DFT results

Crystal	Symmetry	System	Method	Remark	Result	measured
Ba2Nb5O9	P4/mmm, #123	Lu(Ba) defect, 1 in 4	PBEsol	-	substitution energy 2.28 eV	-
Fe3Co3Ni4	P3m1, #156	-	PBEsol	-	lattice constant a 2.460 Å; lattice constant c 20.21 Å	-
Ca3Mg2Ga	Cmmm, #65	(010) facet, 16.1 Å film	r2SCAN+SOC	doubtful: it includes the strain energy of another functional's geometry	surface energy 0.65 J/m²	-
Mg3ZnO4	P4/nmm, #129	(100) facet, 4.5 Å film	HISS	-	calculated band gap 2.46 eV	-
Fr2Zn2Te3	C2/m, #12	(010) facet, 11.2 Å film	HSE06	-	mean distance to the nearest neighbour 2.922 Å; distance between the film's outermost nuclei 10.30 Å; shortest distance between two atoms 2.572 Å	-
M-YTaO4	C2/c	-	DD-r2SCANH	-	calculated widest gap near the Fermi level 6.321 eV; calculated gap between filled and empty levels 6.321 eV	band gap = 5.0 eV (transmittance)
RhCo3	P63/mmc	neutral C interstitial, 24-atom cell	r2SCAN+rVV10	-	density of states within about 0.4 eV of the Fermi level 0.765 states/eV per atom; spin polarisation near the Fermi level -58.57 %; largest spin moment on one atom 2.028 μB	-
SrAl2As2	P6_3/mmc, #194	-	PBEsol	doubtful: the gap is so narrow that the bands may be crossed or inverted	calculated smallest direct gap 0.712 eV	-